Computed values

Zn8MnTa15N32 [P1] by DFT (r2SCAN) (remark: the magnetic order is undecided) -> total magnetic moment per atom 0.05 μB/atom
Y2GeS [I4_1/amd] by DFT (r2SCAN) -> total magnetic moment per atom 0.00 μB/atom
ErZnGe [P6_3/mmc] by DFT (r2SCAN) (remark: 4f moments left out) -> total magnetic moment per atom 0.00 μB/atom
Sr3Ti2O6 [I4/mmm] by DFT (r2SCAN) -> total magnetic moment per atom 0.00 μB/atom
NaPtCu [Imma] by DFT (r2SCAN) -> total magnetic moment per atom 0.00 μB/atom
double perovskite Cs2LiLuCl6 by DFT (r2SCAN) -> total magnetic moment per atom 0.00 μB/atom
Ba10Bi4O3 [I4/mmm] by r2SCAN+rVV10 -> total magnetic moment per atom 0.00 μB/atom
YbAlO3 [Pnma] by DFT (r2SCAN) (remark: the magnetic order is undecided) -> total magnetic moment per atom 0.20 μB/atom; vs experiment: saturation moment per atom = 0.76 μB (2 K, angle-dependent magnetisation at 5 T)
bismuth diselenide [C2/m] by r2SCAN+D4 -> total magnetic moment per atom 0.00 μB/atom
CuPtPS2 [Cmc21] by DFT (r2SCAN) -> total magnetic moment per atom 0.00 μB/atom
Sc2CoCuSn2 [P3m1] by DFT (r2SCAN) -> total magnetic moment per atom 0.00 μB/atom
spinel cobalt gallate by r2SCAN+U -> total magnetic moment per atom 0.00 μB/atom
SrCaPb [Pnma] by HSE06+D3 -> total magnetic moment per atom 0.00 μB/atom
2H-silver aluminum oxide by r2SCAN+U+rVV10 -> total magnetic moment per atom 0.00 μB/atom
Zn3BeTe4 [I-42m] by r2SCAN+rVV10 -> total magnetic moment per atom 0.00 μB/atom
BiInTe [P-3m1] by DFT (r2SCAN) -> total magnetic moment per atom 0.00 μB/atom
Zn16Hf7VO32 [C2/m] by r2SCANh (remark: the magnetic order is undecided) -> total magnetic moment per atom 0.02 μB/atom
Li2Pb2S3 [R-3m] by r2SCAN+rVV10 -> total magnetic moment per atom 0.00 μB/atom
Y2Ge3 [P-1] by DFT (r2SCAN) -> total magnetic moment per atom 0.00 μB/atom
AgTe5 [Cmcm] by r2SCAN+D4 -> total magnetic moment per atom 0.00 μB/atom
double perovskite tricalcium tellurate by r2SCAN+rVV10 -> total magnetic moment per atom 0.00 μB/atom
LiAg4Zn7In4Te16 [I-4] by HSEsol -> total magnetic moment per atom 0.00 μB/atom
ZnAlPSe [R3m] by hybrid DFT (HSE06) -> total magnetic moment per atom 0.00 μB/atom
MgZn15V16O48 [P1] by r2SCAN+U (remark: the magnetic order is undecided) -> total magnetic moment per atom 0.20 μB/atom
SrIr6Si4 [P-6m2] by DFT (r2SCAN) -> total magnetic moment per atom 0.00 μB/atom
SrZrO3 [Pnma] by hybrid DFT (HSE06) -> total magnetic moment per atom 0.00 μB/atom
NaCaMgAlSi4O12 [C2] by r2SCAN+rVV10 -> total magnetic moment per atom 0.00 μB/atom
La6UO12 [R-3] by r2SCAN+rVV10 -> total magnetic moment per atom 0.00 μB/atom
CsBa2Co2F11 [I4/mmm] by r2SCAN+U -> total magnetic moment per atom 0.00 μB/atom
AgV2O6 [P-1] by r2SCAN+U -> total magnetic moment per atom 0.00 μB/atom
Tc5Co2 [R-3m] by DFT (r2SCAN) -> total magnetic moment per atom 0.77 μB/atom
NbNiP [Pnma] by DFT (r2SCAN) -> total magnetic moment per atom 0.00 μB/atom